DFT results

Within r2SCAN+D3(BJ)-ATM, IrZnF6 [R-3] is found to have a highest spin magnetic moment among all atomic sites of 0.603 μ_B.
A sheet of VSe5 [Cmcm] (1 layer) was studied in HSE06+D3(BJ), where its highest spin magnetic moment among all atomic sites equals 1.391 μ_B.
Within r²SCAN, Se substituting for Br in K2PtBr4 [P4/mmm] (1 in 16) (remark: doubtful: the result may have an error that comes from the set-up or the analysis) is found to have a highest spin magnetic moment among all atomic sites of 0.370 μ_B.
Measurements on NiMoBa2O6 (Fm-3m) find an ordered moment of 2.04 μB (for Ni, by neutron diffraction, on a powder). double perovskite NiMoBa2O6 was studied in r2SCAN+rVV10 (remark: not the ground state), where its highest spin magnetic moment among all atomic sites equals 1.702 μ_B.
The C_O defect (site 4 of 5) in monoclinic VInO4 [C2/m] (1 in every 16 substituted) was studied in mBEEF (remark: doubtful: differences from other cells or methods may come from unequal k-meshes, smearings or other settings), where its highest spin magnetic moment among all atomic sites equals 0.752 μ_B.
Within HSE06, Ti3Fe2O8 [C2/m] is found to have a highest spin magnetic moment among all atomic sites of 3.697 μ_B.
The V_P^0 defect (site 6 of 8) in ordered In0.125Ga0.25Al0.625P [Pm] (32-atom supercell) was studied in r2SCAN+rVV10, where its highest spin magnetic moment among all atomic sites equals 0.097 μ_B.
Within r2SCAN+rVV10, the NiSr2O3Cl(100) surface [P4/nmm] (thickness t = 7.6 Å) is found to have a highest spin magnetic moment among all atomic sites of 0.955 μ_B.
Within r2SCAN+rVV10, the SnIrMnTi(110) surface [F-43m] (thickness t = 4.4 Å) (remark: doubtful) is found to have a highest spin magnetic moment among all atomic sites of 3.899 μ_B.
Within HSE12s, the (100) surface of SrFe2NAs [Cmcm] (7.7 Å film) is found to have a highest spin magnetic moment among all atomic sites of 3.107 μ_B.
Within r²SCAN, the GaMoO4(110) surface [I4_1md] (thickness t = 4.6 Å) is found to have a highest spin magnetic moment among all atomic sites of 0.520 μ_B.
MnK2I6 [Fm-3m] was studied in N12, where its highest spin magnetic moment among all atomic sites equals 2.941 μ_B.
Within HSE12s, the scheelite-type VGdO4(001) surface (thickness t = 8.5 Å) is found to have a highest spin magnetic moment among all atomic sites of 6.963 μ_B.
Within HSE12s, the Fe_Ti defect (site 1 of 2) in NbTi2HfN4 [P4mm] (1 in every 8 substituted) is found to have a highest spin magnetic moment among all atomic sites of 3.479 μ_B.
Mo substituting for Bi in Ba2BiTaO6 [R-3] (1 in 4) was studied in r²SCAN (remark: doubtful), where its highest spin magnetic moment among all atomic sites equals 1.956 μ_B.
The V_H^0 defect (site 3 of 3) in LiH3NI [P2_1] (24-atom supercell) was studied in HSE06+D3(BJ) (remark: doubtful: differences from other cells or methods may come from unequal k-meshes, smearings or other settings), where its highest spin magnetic moment among all atomic sites equals 0.312 μ_B.
NpCs2Br6 [Fm-3m] was studied in PBEsol (remark: not the ground state), where its highest spin magnetic moment among all atomic sites equals 2.946 μ_B.
Experimentally, OsYBa2O6 (Fm-3m) has an ordered moment of 1.65 μB (cubic ordered double perovskite, for Os, 3.5 K, magnetic neutron powder diffraction). Within mBEEF, OsYBa2O6 [Fm-3m] (remark: not the ground state; doubtful: differences from other cells or methods may come from unequal k-meshes, smearings or other settings) is found to have a highest spin magnetic moment among all atomic sites of 2.089 μ_B.
ZnVO3 [Pnma] was studied in HSEsol, where its highest spin magnetic moment among all atomic sites equals 0.864 μ_B.
Within LDA, a freestanding sheet of CuAsF5 [C2/c] (2L) (remark: not the ground state) is found to have a highest spin magnetic moment among all atomic sites of 0.000 μ_B.
Within r²SCAN, a thin (100)-oriented layer of Co3Si (t ≈ 8 Å, outermost Co atoms replaced with Fe) (remark: doubtful: the cells may differ in a second way, such as a distortion that only some of them made, so their differences needn't come from the stated change) is found to have a highest spin magnetic moment among all atomic sites of 2.923 μ_B.
Within HSEsol, FeNiTe [P-3m1] is found to have a highest spin magnetic moment among all atomic sites of 3.183 μ_B.
Within r²SCAN, Li3MnO4 [Pmn21] is found to have a highest spin magnetic moment among all atomic sites of 1.580 μ_B.
Na2PdCrF7 [Imma] was studied in HSE06, where its highest spin magnetic moment among all atomic sites equals 2.345 μ_B.
Within HISS, the N_S defect in TlSrSCl [R3m] (1 in every 7 substituted) (remark: doubtful: differences from other cells or methods may come from unequal k-meshes, smearings or other settings) is found to have a highest spin magnetic moment among all atomic sites of 0.822 μ_B.
Within AM05+U, Ba3SrCu2Si4O14 [Cm] is found to have a highest spin magnetic moment among all atomic sites of 0.768 μ_B.
NaNdSe2 [R-3m] was studied in mTASK, where its highest spin magnetic moment among all atomic sites equals 2.897 μ_B.
Within PBEsol, the Nb_Ga defect in delafossite GaCuO2 (doped with 14.3% niobium) (remark: doubtful: differences from other cells or methods may come from unequal k-meshes, smearings or other settings) is found to have a highest spin magnetic moment among all atomic sites of 0.905 μ_B.
A neutral Ge vacancy (6-fold site) in ZrTiGe2O8 [Cm] (36-atom cell) was studied in PBEsol (remark: doubtful), where its highest spin magnetic moment among all atomic sites equals 0.942 μ_B.
Within HSE06, the N_O defect in La2O3 [R-3c] (1 in every 18 substituted) (remark: doubtful) is found to have a highest spin magnetic moment among all atomic sites of 0.784 μ_B.
the IrLaSbO6(11-20) surface [P312] (thickness t = 7.9 Å) was studied in HSE06, where its highest spin magnetic moment among all atomic sites equals 0.591 μ_B.
NiRb4O4 [C2/m] was studied in r²SCAN, where its highest spin magnetic moment among all atomic sites equals 1.028 μ_B.